PBE predicts that As3In7PSb3 (space group No. 44) ((001) in-plane biaxial strain of -3%, no out-of-plane cell relaxation) has a computed E_gap of 0.00 eV.
PBE gives a sheet of Mg2SnBr6 (-1.6% biaxial strain in its plane) an electron affinity χ of 3.36 eV.
LDA gives Si2GeC (space group P-4m2) (-1.6% uniaxial strain along [110]) an electronic density of states near the Fermi level (within about 0.2 eV) of 0.222 states/eV per atom, a Fermi velocity averaged over the Fermi surface of 5.362 10⁵ m/s, a strain energy of 1.756 meV/atom and a σ_uniaxial (tensile > 0) of -2.342 GPa.
PBE gives zinc blende Si0.5Ge0.5 an atomic volume of 22.1 Å³ per atom.
PET-MAD-S 1.6 (machine-learned potential) predicts that AlB4N5 (space group No. 160) has a bulk elastic modulus of 311 GPa.
optB88-vdW predicts that ordered Sn0.75Si0.25O2 (space group No. 148) (ε_biax = -1% in the (0001) plane) has an atomic volume of 10.5 Å³ per atom.
PBE predicts that ordered Hf0.5Zr0.5C (space group No. 227) has an electronic density of states near the Fermi level (within about 0.4 eV) of 0.153 states/eV per atom.
PET-OMat-S (machine-learned potential) predicts that a free-standing 2D crystal of ordered PtSe0.5Te0.5 (lattice fixed to that of Pt2STe) has a lowest q = 0 optical phonon frequency ν_opt (minus sign if imaginary) of 90.69 1/cm.
PBE+D3(BJ) predicts that BiS4V (space group No. 187) has a formation energy per atom of -0.34 eV atom⁻¹.
PBEsol predicts that Y2PCl3 (space group P4/mmm) (-0.75% biaxial strain in the (100) plane) has an atomic volume of 25.7 Å³ per atom.
r²SCAN+rVV10 gives a free-standing 2D crystal of AsPbSe an E_vac − E_VBM of 6.00 eV.
GLLB-SC gives 10H-zinc monosulfide a computed E_gap of 3.76 eV. As measured, ZnS (zincblende, F-43m) has a band gap of 3.8 eV (direct).
PET-OMat-S+D3(BJ) (machine-learned potential) predicts that Ba2O6SnZr (space group No. 123) (ε_biax = +1% in the (001) plane) has a strain energy of 2.747 meV/atom and an average in-plane stress (σ_xx + σ_yy)/2 (tensile > 0) of 2.946 GPa.
PBE predicts that ordered Sn0.5Ge0.5O2 (space group No. 14) ((001) in-plane biaxial strain of +1%, no out-of-plane cell relaxation) has an average electron effective mass of 0.16 m_e.
LDA predicts that cadmium difluoride (CdF2) (space group No. 136) has an atomic volume of 14.4 Å³ per atom. In the lab, CdF2 (Fm-3m) shows a volume of 13.03 Å³/atom (diffraction).
PBE gives Hf3P2S3 (space group P-62m) a computed E_gap of 0.00 eV.
SevenNet-0 (machine-learned potential) gives Ag4MgSn (space group No. 216) a formation energy per atom of -0.05 eV atom⁻¹.
PET-MAD-S 1.6 (machine-learned potential) predicts that calcite-type zinc(II) carbonate (-2.4% axial strain in the [0001] direction) has a strain energy of 2.030 meV/atom and a σ_uniaxial (tensile > 0) of -2.936 GPa.
rVV10 predicts that Ga2GeS7Sb2 (space group No. 156) has a hole effective mass (harmonic mean over directions) of 0.575 m_e.
PBEsol gives a sheet of ZrSe2 a mean nearest-neighbor separation of 2.676 Å, a distance between the outermost atomic planes of 3.161 Å, an a of 3.741 Å and an average distance from the Se site to its 3 nearest neighbors of 2.676 Å.
PBE gives CrRh3Pb3Sn2 (space group Fmmm) a maximum site-projected spin moment of 3.120 Bohr magnetons.
GFN1-xTB (tight binding) gives ordered Ge0.9Si0.1 (space group No. 119) (+1.12% shear, axes [001] and [110]) a strain energy of 0.383 meV/atom and a shear stress τ of 0.454 GPa.
LDA gives Au (space group Fm-3m) (remark: doubtful) an electronic density of states near the Fermi level (within about 0.2 eV) of 0.279 states/eV per atom, an elastic stiffness c11 of 217.0 GPa, an elastic stiffness c12 of 189.0 GPa, a ν_H of 0.438 and a polycrystalline longitudinal sound velocity of 3.428 km s⁻¹. As measured, Au (Fm-3m) has a C11 of 186 GPa (fcc, single crystal, 298 K), a C12 of 157 GPa (fcc), a Poisson's ratio of 0.42 (hard drawn) and a longitudinal speed of sound of 3240 m/s, or 3.24 km/s (293 K, hard drawn).
LDA predicts that half-Heusler FeSbV (lattice fixed to that of NbFeSb) has a maximum site-projected spin moment of 0.000 Bohr magnetons, a Hill shear modulus of 47.81 GPa, a Young's modulus (Voigt–Reuss–Hill average) of 127.9 GPa, an elastic stiffness c11 of 241.6 GPa and an elastic stiffness c12 of 76.79 GPa.